PET-OMAD-S (machine-learned potential) run on L12 PdCu3 (space group Pm-3m), +2% biaxial strain in the (111) plane, other dimensions held (remark: without LO-TO splitting) finished: highest-frequency Γ mode without LO–TO splitting = 227 cm⁻¹
DFT (PBE) run on Mg2In2O5 (space group P63/mmc) (remark: without LO-TO splitting) finished: highest-frequency Γ mode without LO–TO splitting = 649 cm⁻¹
PET-OMat-S (machine-learned potential) run on HfMoN₂ (space group P-3m1) (remark: without LO-TO splitting) finished: highest-frequency Γ mode without LO–TO splitting = 509 cm⁻¹
DFT (PBE) run on ScF3 (space group Fm-3m) (remark: without LO-TO splitting) finished: highest-frequency Γ mode without LO–TO splitting = 427 cm⁻¹ [experiment: ScF3 (Pm-3m): highest zone-centre phonon 520 cm⁻¹ (powder, infrared absorption band)]
PET-OMat-S (machine-learned potential) run on ordered Ge₀.₅Sn₂.₅N₄ (space group I-4) (remark: without LO-TO splitting) finished: highest-frequency Γ mode without LO–TO splitting = 721 cm⁻¹
PET-MAD-S 1.6 (machine-learned potential) run on ordered AlP₀.₅Sb₀.₅ (space group P3m1), at 3 GPa (remark: without LO-TO splitting) finished: highest-frequency Γ mode without LO–TO splitting = 429 cm⁻¹
DFT (PBE) run on hexagonal diamond silicon (space group P6₃/mmc), +1% biaxial strain in the (10-10) plane (remark: without LO-TO splitting) finished: highest-frequency Γ mode without LO–TO splitting = 493 cm⁻¹ [experiment: unstrained Si (4-layer polytype, P63/mmc): highest zone-centre phonon 516 cm⁻¹ (powder, Raman at room temperature)]
PET-OMat-S (machine-learned potential) run on Cd₂Hg₂ZnTe₅ (space group Imm2) (remark: without LO-TO splitting) finished: highest-frequency Γ mode without LO–TO splitting = 165 cm⁻¹
DFT (r2SCAN) run on zinc-blende GaP (space group F-43m), +4.5% shear strain between [110] and [001] (remark: without LO-TO splitting) finished: highest-frequency Γ mode without LO–TO splitting = 376 cm⁻¹ [experiment: unstrained GaP (zinc blende, F-43m): highest zone-centre phonon 367.3 cm⁻¹ (300 K, Raman scattering)]
DFT (PBE) run on HfSSe, atomically thin sheet, +3.2% uniaxial strain along a shortest lattice vector (remark: without LO-TO splitting) finished: highest-frequency Γ mode without LO–TO splitting = 294 cm⁻¹
PET-MAD-S 1.6 (machine-learned potential) run on CdZnSeTe (space group R3m), +0.5% uniaxial strain along [1-100] (remark: without LO-TO splitting) finished: highest-frequency Γ mode without LO–TO splitting = 203 cm⁻¹
GFN1-xTB (tight binding) run on HfSi₅N₈ (space group R-3m) (remark: without LO-TO splitting) finished: highest-frequency Γ mode without LO–TO splitting = 759 cm⁻¹
DFT (PBEsol) run on CsCaI₂Br (space group Pmmm), +2% biaxial strain in the (001) plane, other dimensions held (remark: without LO-TO splitting) finished: highest-frequency Γ mode without LO–TO splitting = 193 cm⁻¹
PBE+D3(BJ) run on SnGeS₂Se₂ (space group P2/m) (remark: without LO-TO splitting) finished: highest-frequency Γ mode without LO–TO splitting = 324 cm⁻¹
DFT (PBEsol) run on InGaPSb (space group Pmm2), -1.6% biaxial strain in the (010) plane (remark: without LO-TO splitting) finished: highest-frequency Γ mode without LO–TO splitting = 306 cm⁻¹
PET-OMat-S (machine-learned potential) run on Zn5HgS6 (space group P3m1) (remark: without LO-TO splitting) finished: highest-frequency Γ mode without LO–TO splitting = 333 cm⁻¹
DFT (PBEsol) run on SrSnS₂ (space group Pmm2) (remark: without LO-TO splitting) finished: highest-frequency Γ mode without LO–TO splitting = 236 cm⁻¹
PET-MAD-S 1.6 (machine-learned potential) run on Zr₃WMo₂N₆ (space group P3m1) (remark: without LO-TO splitting) finished: highest-frequency Γ mode without LO–TO splitting = 535 cm⁻¹
DFT (PBEsol) run on CsCl-type CoHf (remark: not the ground state; without LO-TO splitting) finished: highest-frequency Γ mode without LO–TO splitting = 172 cm⁻¹
PET-OMat-S (machine-learned potential) run on ordered Si₀.₁Ge₀.₉ (space group Imm2) (remark: without LO-TO splitting) finished: highest-frequency Γ mode without LO–TO splitting = 371 cm⁻¹
DFT (PBEsol) run on Li3N (space group P6/mmm), +0.5% biaxial strain in the (0001) plane (remark: without LO-TO splitting) finished: highest-frequency Γ mode without LO–TO splitting = 690 cm⁻¹
SevenNet-0 (machine-learned potential) run on Sn₂HfTiO₆ (space group I4mm) (remark: without LO-TO splitting) finished: highest-frequency Γ mode without LO–TO splitting = 800 cm⁻¹
DFT (r2SCAN) run on tantalum phosphide (space group I4₁md) (remark: without LO-TO splitting) finished: highest-frequency Γ mode without LO–TO splitting = 411 cm⁻¹ [experiment: highest zone-centre phonon 411 cm⁻¹ (single crystal, Raman at room temperature)]
MACE-MPA-0 (machine-learned potential) run on In₂Ga₂SbBi₃ (space group Pm) (remark: without LO-TO splitting) finished: highest-frequency Γ mode without LO–TO splitting = 130 cm⁻¹
Vashishta (force field) run on wurtzite InP (space group P63mc), at 1.5 GPa (remark: without LO-TO splitting) finished: highest-frequency Γ mode without LO–TO splitting = 366 cm⁻¹ [experiment: InP (zinc blende (B3), F-43m) at ambient pressure: highest zone-centre phonon 306.9 cm⁻¹ (confocal micro-Raman)]
PET-OMAD-S (machine-learned potential) run on In3Ga2As2Sb3 (space group R3m) (remark: without LO-TO splitting) finished: highest-frequency Γ mode without LO–TO splitting = 238 cm⁻¹
PET-OMat-S (machine-learned potential) run on MoCrB8 (space group C2/m) (remark: without LO-TO splitting) finished: highest-frequency Γ mode without LO–TO splitting = 865 cm⁻¹
DFT (PBEsol) run on titanium orthosilicate (space group Cmmm) (remark: without LO-TO splitting) finished: highest-frequency Γ mode without LO–TO splitting = 849 cm⁻¹
PET-MAD-S 1.6 (machine-learned potential) run on NbTi₃Si₂Ge₂ (space group Pmmm) (remark: without LO-TO splitting) finished: highest-frequency Γ mode without LO–TO splitting = 374 cm⁻¹
MACE-MPA-0+D3(BJ) (machine-learned potential) run on Bi4S3Te3 (space group P2/m) (remark: without LO-TO splitting) finished: highest-frequency Γ mode without LO–TO splitting = 226 cm⁻¹
DFT (r2SCAN) run on InGaB₂N₄ (space group P3m1) (remark: without LO-TO splitting) finished: highest-frequency Γ mode without LO–TO splitting = 1243 cm⁻¹
PET-OMat-S (machine-learned potential) run on AgGaSi (space group F-43m) (remark: without LO-TO splitting) finished: highest-frequency Γ mode without LO–TO splitting = 206 cm⁻¹